DFT results

HSE predicts that KTmO2 (R-3m, rhombohedral) has a theoretical electronic band gap of 0.00 eV.

PET-OMAD-S (machine-learned potential) predicts that Si13C (Imm2, orthorhombic) has a heat of formation of 0.07 eV/atom.

SevenNet-l3i5 (machine-learned potential) predicts that W5Mo4Fe (P4/mmm) has a heat of formation of -0.02 eV/atom.

r²SCAN gives MgHf4N5 (I4/m) a volume of 11.2 A^3/atom.

PET-OMat-S (machine-learned potential) gives Rh2CuNiAl2 (Cmmm) a bulk modulus K of 111 GPa.

GGA-PBEsol gives Mg3HgZn4Se8 (P3m1, trigonal) (biaxially strained by -3% in the (0001) plane, cell otherwise fixed) a theoretical electronic band gap of 0.57 eV.

Experimentally, TiS (P63/mmc) has a volume of 15.18 Å³/atom (diffraction). LDA predicts that NiAs-type TiS has a volume of 13.9 A^3/atom.

SevenNet-0 (machine-learned potential) gives Sc4LiZnGa2 (P4/mmm) a volume of 19.1 A^3/atom.

HSE06+BSE gives Tl3ClBr2 (P-3m1, trigonal) a BSE refractive index at 589 nm of 2.566.

PET-OMat-S (machine-learned potential) gives TiNi2Zn (P4/mmm) a second-order elastic constant C44 of 70.24 GPa, a Poisson's ratio (Hill) of 0.372, a longitudinal acoustic velocity (polycrystalline average) of 5.243 km/s, a polycrystalline transverse sound velocity of 2.368 km/s and a Debye temperature from elastic wave velocities of 339.7 K.

RS-DDH gives LaYO3 (P-6m2, hexagonal) (-1.6% equibiaxial strain in (0001)) a theoretical direct gap E_g,dir of 4.416 eV.

When Ba2ZnWO6 (Fm-3m) is measured, the volume is 13.37 Å³/atom (diffraction). r²SCAN predicts that Ba2ZnWO6 (Fm-3m) has a volume of 13.5 A^3/atom.